Calculated properties

Experiment gives ZnSe (P63mc) a band gap of 2.8 eV (wurtzite, 300 K, direct).
Task: estimate the HSE06@PBE result for wurtzite ZnSe in P63mc.
Answer: computed bandgap energy 2.45 eV

Task: estimate the revPBE result for Al3BN4 in P-43m, #215.
Answer: computed bandgap energy 3.41 eV

Q: What does LDA give for a Ga2AlP3(010) slab in Imm2, #44 (17.5 Å thin film)?
A: The computed bandgap energy is 1.02 eV.

Task: estimate the revTPSS result for VNbC2 in P-6, #174.
Answer: computed bandgap energy 0.00 eV

Q: What does HSE06 give for a SrLi4CTe(11-20) slab in R3m, #160 (6.4 Å thin film) (remark: doubtful: the cells may differ in a second way, such as a distortion that only some of them made, so their differences needn't come from the stated change)?
A: The computed bandgap energy is 0.50 eV.

In experiments on bulk W (Im-3m), the band gap is 0 eV (a metal, no gap).
Task: estimate the PBEsol result for the (110) surface of W in Im-3m (9.0 Å film).
Answer: computed bandgap energy 0.00 eV

Task: estimate the HSE06 result for SiC3 in C2.
Answer: computed bandgap energy 3.10 eV

Task: estimate the optB88-vdW result for Si2CGe in P-4m2, #115.
Answer: computed bandgap energy 0.00 eV

In the lab, bulk Ta2O5 (phase not stated) shows a band gap of 4.0 eV.
Task: estimate the RPBE result for a Ta2O5(010) slab in Cmmm, #65 (6.5 Å thin film).
Answer: computed bandgap energy 2.01 eV

As measured, bulk TaGe2 (C40, P6222) has a band gap of 0 eV (a metal, no gap).
Q: What does rev-vdW-DF2 give for a CrSi2-type TaGe2(0001) slab (9.0 Å thin film)?
A: The computed bandgap energy is 0.00 eV.

As measured, bulk AgGaS2 (I-42d) has a band gap of 2.62 eV (298 K).
Q: What does HSE06@PBE give for a chalcopyrite AgGaS2(110) slab in I-42d, #122 (8.0 Å thin film)?
A: The computed bandgap energy is 2.87 eV.

Q: What does PBE give for a slab model of the (100) surface of AgCuAl (roughly 8 Å in thickness, outermost Ag sites occupied by Ni)?
A: The computed bandgap energy is 0.00 eV.

Task: estimate the PBE result for K4MnZnTe4 in I222.
Answer: computed bandgap energy 1.46 eV

As measured, bulk GeO2 (rutile, P42/mnm) has a band gap of 4.68 eV (10 K, optical absorption).
Task: estimate the HSE03 result for the (001) surface of α-cristobalite GeO2 in P41212 (7.3 Å film).
Answer: computed bandgap energy 3.32 eV

Q: What does PBEsol give for Cu3S4 in Fd-3m, #227?
A: The computed bandgap energy is 0.00 eV.

Task: estimate the HSE06@PBE result for the (10-10) surface of CaLiAs in P-62m (12.4 Å film).
Answer: computed bandgap energy 1.39 eV

Q: What does HSEsol give for a freestanding sheet of SnSb2Te4 in R-3m, #166 (2-layer)?
A: The computed bandgap energy is 0.53 eV.

Q: What does HSE06@PBE give for a freestanding sheet of 3R-MoS2 in R3m, #160 (4-layer)?
A: The computed bandgap energy is 1.54 eV.

Task: estimate the LDA result for a Co2NiSi6(001) slab in Immm, #71 (11.2 Å thin film).
Answer: computed bandgap energy 0.00 eV

Task: estimate the LDA result for MgCdZn4O6 in P3, #143.
Answer: computed bandgap energy 0.86 eV

Task: estimate the HSEsol result for a B2 IrGa(110) slab (10.8 Å thin film).
Answer: computed bandgap energy 0.00 eV

Q: What does PBEsol give for an AgAl3(100) slab in C2/m, #12 (9.6 Å thin film)?
A: The computed bandgap energy is 0.00 eV.

Task: estimate the PBE+D4 result for a CaMgH4(100) slab in P2_1/m, #11 (17.3 Å thin film).
Answer: computed bandgap energy 2.50 eV

Experimentally, CdTe (F-43m) has a band gap of 1.4 eV (p-type electrode).
Q: What does PW91 give for a zinc-blende CdTe(110) slab in F-43m, #216 (9.3 Å thin film)?
A: The computed bandgap energy is 1.48 eV.